Simulation summary

At the PBEsol level, SnMoS4 (space group P3m1) (on the lattice of SnMoSe4) (remark: doubtful) shows a near-Fermi-level density of states (DOS, window half-width ≈ 0.2 eV) of 0.363 states/eV per atom.
According to PET-MAD-S 1.6 (machine-learned potential), Ti2SiGe (space group C2/m) (+1.2% biaxial strain in the (001) plane) (remark: without LO-TO splitting) has a highest Γ-point phonon frequency of 365 cm⁻¹.
At the PBE+U level, Li3V3NiO8 (space group C2) shows a unit-cell edge length a of 10.16 Å, a b of 5.957 Å, a lattice constant c of 5.923 Å and an angle β between the conventional lattice vectors a and c of 124.2 deg.
At the PBE level, ZnWO4 (space group P2/c) (-0.5% biaxial strain in the (001) plane) shows a distance from W to its farthest first-shell neighbor of 2.147 Å and a lattice strain Δd/d0 of the (001) planes of 0.405 %.
At the MACE-MPA-0 (machine-learned potential) level, RbLaTiO4 (space group I4mm) shows a ΔEf of -3.0 eV atom⁻¹.
According to MACE-MPA-0 (machine-learned potential), KScSn2O6 (space group Amm2) has a compression modulus of 118 GPa.
At the r2SCAN level, GaTaCGe (space group P3m1) (at 1.5 GPa) shows a near-Fermi-level density of states (DOS, window half-width ≈ 0.2 eV) of 0.344 states/eV per atom.
At the PET-OMat-S (machine-learned potential) level, HfZrO4 (space group P-4m2) (+1.5% biaxial strain in the (001) plane, other dimensions held) shows a lowest Γ-point phonon frequency excluding acoustic modes (imaginary reported as negative) of 25.64 cm⁻¹.
According to GW (G₀W₀@PBE), NaZnAs (space group P4/nmm) has a calculated energy gap of 1.1 eV.
According to LDA, SrMgPt6O8 (space group Pm-3) (remark: doubtful: it includes the strain energy of another functional's geometry) has a ΔEf of -1.2 eV atom⁻¹.
At the LDA level, Sc3AlN4 (space group P-6m2) shows an effective mass of electrons of 0.45 m₀.
According to vdW-DF-cx, SnHf5N8 (space group F-43m) has a calculated energy gap of 0.8 eV.
At the RPBE level, MnFePd6 (space group P4/mmm) (+1.5% biaxial strain in the (001) plane, other dimensions held) shows a total magnetic moment per atom of 1.1 Bohr magnetons per atom.
According to LDA, SrTaNb2O6 (space group Amm2) (-0.8% uniaxial strain along [001]) has a unit-cell edge length a of 2.899 Å, a b of 11.67 Å, a lattice constant c of 7.236 Å, a ρ_calc of 7.469 g/cm3, a mean nearest-neighbour distance of 2.029 Å and a shortest Nb nearest-neighbour distance of 1.917 Å.
According to HSE06, Al3As2Sb (space group P3m1) (+1.5% biaxial strain in the (10-10) plane) has a calculated Eg^dir of 1.278 eV.
According to GW (G₀W₀@PBE), YScIn2N4 (space group Cm) (+4.5% shear strain between [001] and [010]) has a calculated energy gap of 1.7 eV.
According to PBEsol, BaHF (space group F-43m) (remark: without LO-TO splitting) has a highest Γ-point phonon frequency of 740 cm⁻¹.
At the PBEsol level, SnSi11 (space group P-4m2) shows a Voigt–Reuss–Hill shear modulus of 55.97 GPa, a VRH Young's modulus of 138.4 GPa, a C11 of 171.3 GPa, a C12 of 32.88 GPa and a C13 of 58.98 GPa.
At the PW91 level, MgAl2O4 spinel shows a mean atomic volume of 10 Å3/atom. Experimentally, MgAl2O4 (Fd-3m) has a volume of 9.45 Å³/atom (diffraction).
At the LDA level, Ag (space group C2/m) (-1.2% biaxial strain in the (001) plane) shows a near-Fermi-level density of states (DOS, window half-width ≈ 0.2 eV) of 0.253 states/eV per atom, an average electron speed at the Fermi level of 14.49 10⁵ m/s, an energy difference ΔE with respect to the unstrained lattice of 1.669 meV per atom and a ⟨σ∥⟩ (tension positive) of -1.431 GPa.
At the SevenNet-l3i5 (machine-learned potential) level, NbRu2Ag (space group Fm-3m) shows a compression modulus of 215 GPa.
According to rVV10, InB2N3 (space group Fmm2) has a calculated energy gap of 2.1 eV.
At the r2SCAN level, NaMn2InTe4 (space group I-42m) (+4.5% uniaxial strain along [110]) (remark: doubtful) shows a direction-averaged hole mass mh (harmonic mean) of 1.960 m₀.
According to PBEsol, CaSrSn2O6 (space group P4/mmm) has a mean atomic volume of 13 Å3/atom.
According to PBEsol, HgCdO2 (space group R3m) (on the lattice of HgZnO2) has a mean nearest-neighbour distance of 2.048 Å and a mean bond length between the Cd site and its 4 nearest neighbours of 2.075 Å.
According to PBEsol, In4Al2PSb5 (space group P3m1) has a mean atomic volume of 31 Å3/atom.
At the PBEsol level, Ru4Ge3Si (space group R3) shows a mean atomic volume of 14 Å3/atom.
According to PET-OMat-S (machine-learned potential), MgMn2Se3 (space group Cmcm) (-1.5% biaxial strain in the (001) plane) has a mean atomic volume of 20 Å3/atom.
According to PBE, Au3Cu3Bi2 (space group Amm2) (remark: doubtful: it includes the strain energy of another functional's geometry) has a ΔEf of 0.1 eV atom⁻¹.
At the HSE06@PBE level, WMoTe4 (space group Pmmn) (-0.75% uniaxial strain along [001]) shows a calculated Eg^dir of 1.287 eV.
According to PBE, Li2BiAsCl12 (space group P-1) has a ρ_calc of 2.881 g/cm3, a mean nearest-neighbour distance of 2.440 Å, a unit-cell edge length a of 6.478 Å, a b of 6.833 Å, a lattice constant c of 11.25 Å and an average first-shell bond length around the Cl site of 2.475 Å.
According to PBE, ZnSe (+1.5% biaxial strain in the (001) plane) has a calculated Eg^dir of 1.125 eV. In experiments on unstrained ZnSe (F-43m), the band gap is 2.58 eV (298 K).